First-principles data

HSE06@PBE run on LaGaO3 [Pm-3m], at 4 GPa finished: calculated smallest direct gap = 5.337 eV; vs measured: LaGaO3 (Pnma) at ambient pressure: band gap = 4.4 eV
PBEsol run on Al1 Ga2 In1 O6 [R3], -4.5% biaxial strain in the (0001) plane finished: strain normal to the (0001) plane = 3.670 %
LDA run on ordered MoS1.5Se0.5, two-dimensional crystal (remark: doubtful) finished: ionization energy = 5.8 eV
PBEsol+D3(BJ) run on tetragonal LiInO2 (remark: doubtful) finished: hole mass (harmonic mean over directions) = 1.292 m_e
r²SCAN run on F4 K1 Na1 Ni1 [Fmm2] (remark: doubtful) finished: mean electron mass = 5.34 m_e
LDA run on Cd1 Se1 Te2 Zn2 [Cm] finished: lowest optical phonon at the zone centre (negative if imaginary) = 43.86 cm⁻¹
CHGNet 0.3.0 (machine-learned potential) run on Li1 Mg7 [P-6m2], -0.5% biaxial strain in the (0001) plane finished: lowest optical phonon at the zone centre (negative if imaginary) = 60.76 cm⁻¹
PBE run on spinel FeCr2S4 [Fd-3m], -1.5% biaxial strain in the (001) plane (remark: not the ground state) finished: largest spin moment on one atom = 3.076 μB, energy relative to the unstrained cell = 3.322 meV/atom, mean in-plane stress, positive in tension = -1.846 GPa; vs measured: FeCr2S4 (Fd-3m): ordered moment = 4.2 μB (for Fe, at 4.2 K, by neutron diffraction, on a powder)